Simulation summary

Task: estimate the a photodiode's simulation (drift-diffusion, with HSE06's gap and AMSET on r2SCAN's bands) result for Ga<sub>2</sub>Sr<sub>2</sub>S<sub>5</sub> (Pbca, orthorhombic) (remark: for evenly absorbed light, since the calculation absorbs none).
Answer: photodiode f<sub>3dB</sub> 0.83 GHz and photocurrent density at saturation 219.8 A/cm²

Task: estimate the r2SCANh result for Sn<sub>7</sub>Ti<sub>3</sub>O<sub>20</sub> (Cmmm, orthorhombic).
Answer: calculated energy band gap 3.38 eV

Experiment gives Pt3Co (Pm-3m) a volume of 14.06 Å³/atom (diffraction).
Q: What does r2SCAN+rVV10 give for L12 Pt<sub>3</sub>Co?
A: The volume is 14.3 Å3/atom.

Task: estimate the hybrid DFT (HSE06) result for PbFCl-type ZrOS (temperature: 300).
Answer: c-axis κ<sub>l</sub> at T = 300 K obtained by solving the BTE at the HSE06 level 11.30 W/(m K)